{"formula": "hexagonal Pd2Ir2GeSi", "sg": "P-6m2", "xc": "DFT-PBE", "formation energy [eV/atom]": -0.16}
{"formula": "fluorite-type CoSi2", "sg": "Fm-3m", "case": "+0.5% uniaxial strain along [111]", "xc": "DFT (LDA)", "density of states within about 0.2 eV of the Fermi level [states/eV per atom]": 0.333, "mean Fermi velocity [10⁵ m/s]": 7.683, "energy relative to the unstrained cell [meV/atom]": 0.269, "uniaxial stress, positive in tension [GPa]": 1.337}
{"formula": "PbGe3Se4", "sg": "Pm", "case": "-1.5% biaxial strain in the (001) plane", "xc": "r²SCAN+rVV10", "longest distance from Pb to its first shell of neighbours [Å]": 3.515, "strain normal to the (001) plane [%]": 0.640}
{"formula": "trigonal ZrTiO4", "sg": "P-3m1", "xc": "HSE03", "calculated band gap [eV]": 4.79, "experimental value": "ZrTiO4 (alloy, Pbcn): band gap = 3.65 eV (diffuse reflectance at room temperature)"}
{"formula": "hexagonal ThRh2", "sg": "P63/mmc", "case": "pressure: 1.5 GPa", "xc": "PET-OMat-S (machine-learned potential)", "lowest optical phonon at the zone centre (negative if imaginary) [cm⁻¹]": 65.82}
{"formula": "trigonal SnGeSi2O8", "sg": "P3m1", "xc": "DFT (r2SCAN)", "electron effective mass [m_e]": 0.60}
{"formula": "monoclinic Sn4Se5S3", "sg": "Cm", "case": "-0.5% axial strain in the [100] direction", "xc": "PBE+D3", "remark": "doubtful", "hole mass (harmonic mean over directions) [m_e]": 0.720}
{"formula": "Mo3CrS4Se4", "sg": "P3m1", "case": "+1.6% uniaxial strain along [11-20]", "xc": "DFT (LDA)", "calculated band gap [eV]": 0.00}